Crystal; Symmetry; Case; Theory; Remark; Result; measured
monoclinic NaTaOCl4; C2; -; DFT (LDA); doubtful; hole effective mass (harmonic mean over directions) 1.581 m₀; -
AlIn3O4Cl4; Fmm2; -; rVV10; -; heat of formation -1.76 eV/atom; -
CuSnAsTe; R3m; -; DFT (r2SCAN); -; average volume per atom 27.2 Å3/atom; -
cubic MgPtPdSn; F-43m; -; DFT-PBEsol; without LO-TO splitting; ω_max(Γ) 254 cm^-1; -
hexagonal lanthanum nitride; P6_3/mmc; -; RPA@r2SCAN; -; heat of formation -1.29 eV/atom; LaN (Fm-3m): formation enthalpy = -71.5 kcal/mol, or -1.55 eV/atom (298 K)
orthorhombic HfTaAl; Ima2; in the HfTaGa lattice; DFT-PBEsol; -; "electron-phonon interaction constant lambda 0.361; electron MFP at 300 K 4.936 nm"; -
Ge2SiC; Pmm2; -; optPBE-vdW; -; "mean density of states in a window of roughly ±0.2 eV centred on EF 0.234 states/eV per atom; average Fermi velocity 8.782 10⁵ m/s"; -
cubic BaIn2O4; Fd-3m; -; hybrid DFT (HSE06); -; theoretical smallest valence-to-conduction band gap at the same k-point 3.237 eV; BaIn2O4 (monoclinic, P21/c): band gap = 2.8 eV (powder, diffuse reflectance)
monoclinic TiCr5; C2/m; in the TiV5 lattice; DFT (LDA); -; theoretical band gap Eg 0.00 eV; -
Ga3Al2BN6; P3m1; -; PET-OMat-S (machine-learned potential); -; bulk modulus 190 GPa; -
hexagonal SrCdSn; P6_3mc; -; DFT (r2SCAN); -; lowest Γ-point phonon frequency excluding acoustic modes (imaginary reported as negative) 66.35 cm^-1; -
tetragonal ScRuCo2C; P4/mmm; -; WC; -; "mean density of states in a window of roughly ±0.2 eV centred on EF 0.419 states/eV per atom; spin polarization near the Fermi level -42.52 %; maximum local spin moment 0.529 μ_B"; -
tetragonal YBiO2I2; P4mm; +2% (001) biaxial strain; rVV10; -; "strain energy Es 7.618 meV atom⁻¹; ⟨σ∥⟩ (tension positive) 2.396 GPa"; -
As4O2Se3S; P1; -; rVV10; -; "shear modulus (VRH average) 13.79 GPa; Hill-averaged Young's modulus 33.94 GPa; highest zone-center phonon frequency of the computed cell 658.9 cm^-1; νH 0.230"; -
tetragonal Au5AgGa; P4/mmm; -; DFT (r2SCAN); -; "a 4.157 angstrom; length of lattice vector c 7.294 angstrom; density 15.31 g/cm^3; mean nearest-neighbor separation 2.703 angstrom"; -
trigonal HfW3Se7Te; P3m1; -; rVV10; without LO-TO splitting; ω_max(Γ) 274 cm^-1; -
cubic Rb2CaMgF6; Fm-3m; pressure: 4.5 GPa; HSE06+BSE; -; "binding energy of the first direct exciton 1.371 eV; index of refraction at 589 nm (excitons included) 1.528"; -
B2 ruthenium aluminide; Pm-3m; under uniaxial strain of -3.6% in the [001] direction, other dimensions fixed; DFT (r2SCAN); -; "mean density of states in a window of roughly ±0.2 eV centred on EF 0.709 states/eV per atom; average Fermi velocity 6.102 10⁵ m/s; direction-averaged ωp 8.290 eV; ωp (basal plane) 8.231 eV; intraband plasma energy for polarisation parallel to the c axis 8.405 eV; direction-averaged ρλ 5.451 10⁻¹⁶ Ω m²"; -
tetragonal Cu2MnSbS4; I-42m; -; MACE-MPA-0 (machine-learned potential); -; "elastic constant C44 1.28 GPa; νH 0.469; longitudinal wave velocity of the polycrystalline aggregate 3.834 km s⁻¹; polycrystalline shear wave velocity 0.921 km s⁻¹; Debye temperature from elastic constants 113.5 K"; -
trigonal TiNb2Ta2N5; P3m1; -; vdW-DF3-opt2; -; mean density of states in a window of roughly ±0.2 eV centred on EF 0.297 states/eV per atom; -
cubic Sr2H3F; Pn-3m; -; DFT-PBEsol; -; average electron effective mass 0.51 m₀; -
trigonal Sc3InAl2N6; P-3m1; -; DFT-PBEsol; -; theoretical smallest valence-to-conduction band gap at the same k-point 1.945 eV; -
tetragonal Pb4MgTeSe4; I4/m; -; DFT (r2SCAN); -; heat of formation -0.75 eV/atom; -
Li4HgN2; R-3m; -; mBJ; -; theoretical band gap Eg 1.34 eV; -
orthorhombic Mg2In2IBr3Cl2; Fmmm; -; DFT (r2SCAN); -; heat of formation -1.41 eV/atom; -
alpha-Ti; P63/mmc; -2.4% biaxial strain in the (10-10) plane; HISS; -; "mean density of states in a window of roughly ±0.2 eV centred on EF 0.523 states/eV per atom; average Fermi velocity 4.531 10⁵ m/s; strain energy Es 14.94 meV atom⁻¹; ⟨σ∥⟩ (tension positive) -6.293 GPa"; -
B2 CoGa; Pm-3m; pressure: 6 GPa; DFT-PBEsol; -; "elastic constant C44 138.0 GPa; νH 0.337; longitudinal wave velocity of the polycrystalline aggregate 5.971 km s⁻¹; polycrystalline shear wave velocity 2.960 km s⁻¹; Debye temperature from elastic constants 442.9 K"; -
tetragonal Sr2Cu; I4/mmm; -; rMS-RPBEl; -; heat of formation 0.08 eV/atom; -
trigonal Cs2NaRhCl6; P-3m1; -; DFT-PBEsol; -; static dielectric constant 5.9; -
KBeP; P-6m2; -; MS2; -; theoretical band gap Eg 1.55 eV; -
tetragonal ErCoSi; P4/nmm; -; SevenNet-0 (machine-learned potential); -; "elastic constant C44 22.12 GPa; νH 0.320; longitudinal wave velocity of the polycrystalline aggregate 3.644 km s⁻¹; polycrystalline shear wave velocity 1.874 km s⁻¹; Debye temperature from elastic constants 241.4 K"; -
In2HfN3; P-3m1; -; PET-OMat-S (machine-learned potential); -; lowest Γ-point phonon frequency excluding acoustic modes (imaginary reported as negative) -268.5 cm^-1; -